1. ilmenite-type MgGeO3 (R-3): DFT (r2SCAN) V/N 10 A^3/atom [observed: volume 9.67 Å³/atom (diffraction)]
2. Ca2Zn3Al6 (P-62m): DFT (r2SCAN) V/N 20 A^3/atom